First-principles data

* Sb8Se3S9 [P-1]: r2SCAN+rVV10 cell volume per atom 25.4 Å³ per atom
* perovskite BiInO$_{3}$ [Pna2$_{1}$]: r2SCANh cell volume per atom 14.1 Å³ per atom [experiment: volume 13.99 Å³/atom (diffraction)]
* SrAgAl [P6$_{3}$/mmc]: r²SCAN cell volume per atom 27.1 Å³ per atom
* Be2AlPN4 [Pmn21]: r2SCAN+rVV10 cell volume per atom 8.4 Å³ per atom
* CoAu2Mo2Te5 [P21/m]: r2SCAN+rVV10 cell volume per atom 22.6 Å³ per atom
* ScOsO$_{4}$ [P2$_{1}$/c]: r²SCAN cell volume per atom 11.4 Å³ per atom
* AlWO$_{5}$ [Pc]: HSE06+D3 cell volume per atom 11.2 Å³ per atom
* In2RuMoSe6 [R-3m]: r2SCAN+rVV10 cell volume per atom 23.2 Å³ per atom
* La$_{2}$V$_{2}$Ge$_{3}$ [Cmcm]: r²SCAN cell volume per atom 22.0 Å³ per atom
* FeNiP [P$\bar{6}$2m]: r²SCAN cell volume per atom 11.2 Å³ per atom
* CuRu$_{2}$OI$_{6}$ [C2/m]: r2SCAN+rVV10 cell volume per atom 30.6 Å³ per atom
* Ni2·H2O [Pma2]: r2SCAN+rVV10 cell volume per atom 8.6 Å³ per atom